formula  symmetry  lab value  method  volume per atom [Å3/atom]
ScRhZnSn  F-43m  -  r2SCAN  17.0
orthorhombic La2LiHO3  Immm  -  r2SCAN  12.4
tetragonal lithium tungstate (Li2WO4)  I-42m  Li2WO4 (C2/c): volume 10.36 Å³/atom (diffraction)  r2SCAN  13.3
cubic InZnLi2  F-43m  -  r2SCAN+rVV10  16.4
Ba3Pd2  R-3m  -  r2SCAN  41.7
tetragonal Hg2GeS4  I-4  -  r2SCAN  24.0
YNb3S6  R32  -  r2SCAN  20.1
rhombohedral ZnPd3Ba4P4  R3  -  r2SCAN  24.2
cubic PbSr3O4  Pm-3m  -  r2SCAN  17.3
wurtzite magnesium sulfide  P63mc  MgS (Fm-3m): volume 17.61 Å³/atom (diffraction)  r2SCAN  22.7
monoclinic Th2SeS2  C2/m  -  r2SCAN  28.7
tetragonal Nb2SrK2O7  I4/mmm  -  HSE06  14.3